First-principles data

Within r2SCAN+U, orthorhombic MnFe₂O₄ (manganese ferrite) (Imma) is found to have a largest atomic moment of 4.09 μB, a magnetisation of 0.76 T and a lead of parallel spins over the best other order of -282 meV per magnetic atom. Experiment gives MnFe2O4 (spinel, Fd-3m) an ordered moment of 4.6 μB (for Mn, 4.2 K, tetrahedral A site, neutron diffraction) and a saturation magnetisation of 0.503 T (298 K).

rhombohedral CrCaF₆ (R-3) was studied in r2SCAN+U (remark: the magnetic order is undecided), where its largest atomic moment equals 1.63 μB, its magnetisation equals 0.20 T and its lead of parallel spins over the best other order equals 0.0 meV per magnetic atom.

Within r2SCAN+U, monoclinic V₃Mg₃CuKO₁₂ (C2/c) is found to have a largest atomic moment of 0.64 μB, a magnetisation of 0.00 T and a lead of parallel spins over the best other order of -1 meV per magnetic atom.

orthorhombic Ga₄Cr (Pnnm) was studied in r2SCAN, where its largest atomic moment equals 3.48 μB, its magnetisation equals 0.00 T, its size of the spin polarisation at Fermi level equals 0.00 % and its lead of parallel spins over the best other order equals -165 meV per magnetic atom.

cubic SnMnSr₂O₆ (Fm-3m) was studied in r2SCANh, where its largest atomic moment equals 2.53 μB, its magnetisation equals 0.00 T and its lead of parallel spins over the best other order equals -10 meV per magnetic atom.

Within r2SCAN, cubic Y₂Ru₂O₇ (yttrium ruthenate) (Fd-3m) (remark: the magnetic order is undecided) is found to have a largest atomic moment of 1.18 μB and a magnetisation of 0.00 T. Experimentally, it has an ordered moment of 1.36 μB (cubic pyrochlore, for Ru, neutron powder diffraction).

CuCrO2 (R-3m) was studied in r2SCAN+U+rVV10, where its largest atomic moment equals 2.42 μB, its magnetisation equals 0.00 T and its lead of parallel spins over the best other order equals -10.4 meV per magnetic atom. In experiments on CuCrO2 (R-3m), the ordered moment is 2.8 μB (single crystal, for Cr, 5 K, neutron diffraction).

Mn5Al (Cmmm) was studied in r2SCAN (remark: the magnetic order is undecided), where its largest atomic moment equals 3.68 μB, its magnetisation equals 0.28 T and its size of the spin polarisation at Fermi level equals 11 %.

Within HSE06, monoclinic lithium manganese(III) oxide (C2/m) is found to have a largest atomic moment of 3.27 μB, a magnetisation of 0.00 T and a lead of parallel spins over the best other order of -64 meV per magnetic atom. Measurements on LiMnO2 (Pmmn) find an ordered moment of 3.69 μB (for Mn, 11 K, neutron powder diffraction).

Sc2Mn3Cu9As7 (P-6) was studied in r2SCAN (remark: the magnetic order is undecided), where its largest atomic moment equals 4.10 μB, its magnetisation equals 0.00 T, its size of the spin polarisation at Fermi level equals 0.00 % and its lead of parallel spins over the best other order equals -120 meV per magnetic atom.

MnCoP2 (Pmn21) was studied in r2SCAN, where its largest atomic moment equals 1.68 μB, its magnetisation equals 0.00 T, its size of the spin polarisation at Fermi level equals 0.00 % and its lead of parallel spins over the best other order equals -24.9 meV per magnetic atom.

Within r2SCAN, hexagonal ordered Hf₀.₂₅Ti₀.₇₅ (P6/mmm) is found to have a largest atomic moment of 0.73 μB, a magnetisation of 0.00 T, a size of the spin polarisation at Fermi level of 0.00 % and a lead of parallel spins over the best other order of -13 meV per magnetic atom.